Calculated properties

When a sheet of FeI2 is calculated with HSE03, the total magnetic moment per atom is 1.33 μB per atom.
We ran GGA-PBE on Co1 Mn1 Sc1 [Amm2, #38] ((100) plane strained biaxially by +2%, remaining dimensions unchanged) (remark: doubtful) and found that its density of states within about 0.4 eV of the Fermi energy is 1.126 states/eV per atom, its spin polarization ratio near the Fermi energy is -8.95 %, its maximum local spin moment is 2.396 μ_B, its strain energy is 11.43 meV atom⁻¹ and its average in-plane normal stress (+ tensile, − compressive) is 2.740 GPa.
When Nb1 O6 Sr2 Ti1 [P4/mmm, #123] is calculated with GGA-PBEsol, the average volume per atom is 12.4 Å³ per atom.
When a free-standing 2D crystal of Se1 Te1 W1 (biaxially strained in plane by +2%) is calculated with GGA-PBEsol (remark: doubtful), the CBM depth below vacuum is 4.13 eV.
We ran GGA-PBEsol on Sc2In2AlN5 [I4mm] and found that its computed band gap is 0.16 eV.
When InGaAlN3 [P3m1] is calculated with GGA-PBEsol (remark: without LO-TO splitting), the maximum zone-center phonon frequency (no LO-TO splitting) is 757 1/cm.
We ran GGA-PBEsol on Al1 Ga3 P4 [P3m1, #156] and found that its average volume per atom is 20.2 Å³ per atom.
We ran GGA-PBEsol on C1 Cr1 N1 Ti1 [R3m, #160] (using the VTiCN cell parameters) and found that its mean nearest-neighbour distance is 2.050 Å and its mean Cr-site bond distance (CN = 6) is 2.064 Å.
When GeSi5C6 [Cm] is calculated with GGA-PBEsol, the formation energy is -0.16 eV atom⁻¹.
We ran r2SCAN meta-GGA on Ge1 Hg1 O1 Sn1 [R3m, #160] and found that its density of states within about 0.2 eV of the Fermi energy is 0.144 states/eV per atom.
We ran GGA-PBE on Hf1 Li2 O6 W1 [R3, #146] and found that its unit-cell edge length a is 5.207 Å, its unit cell dimension c is 13.94 Å, its volumetric mass density is 7.186 g/cm³, its mean nearest-neighbour distance is 1.966 Å, its minimum first-shell distance around O is 1.884 Å and its longest O–neighbour distance in the first coordination sphere is 2.379 Å.
We ran RPBE on Al2 La1 O6 Y1 [R32, #155] (-1% uniaxial deformation along [0001]) and found that its computed E_g^dir is 4.617 eV.
When WC [P63mc] is calculated with DFT-LDA, the computed band gap is 0.00 eV. Experiment gives WC (P-6m2) a band gap of 0 eV (a metal, no gap).
When Al2 Hf1 O6 Sr1 [R32, #155] (using the BaAl₂HfO₆ cell parameters) is calculated with DFT-LDA, the conduction-band effective mass is 0.60 m_0.
We ran PBE+U on K5 Mn3 O6 [I-42d, #122] and found that its unit-cell edge length a is 8.685 Å and its unit cell dimension c is 14.35 Å.
We ran GGA-PBEsol on rutile ZnF2 [P42/mnm] and found that its average volume per atom is 11.6 Å³ per atom. Experimentally, ZnF2 (P42/mnm) has a volume of 11.56 Å³/atom (293 K, diffraction).